Calculated properties

## monoclinic BiO2 (C2/c), +3% biaxial strain in the (001) plane
LDA results
computed energy gap: 0.91 eV
lab value: unstrained BiO2 (C2/c): optical gap 2.0 eV (at an unstated temperature)

## orthorhombic Hf2Zr2Pt3Au (Fmm2)
HSE06 results
computed energy gap: 0.00 eV

## SnSc6Te10 (R-3m), +3% biaxial strain in the (0001) plane
HSE06+D3 results
computed energy gap: 0.84 eV

## hexagonal Ti3VC2P2 (P-6m2), P-6m2 order with 15% unlike pairs
HSE06 results
computed energy gap: 0.00 eV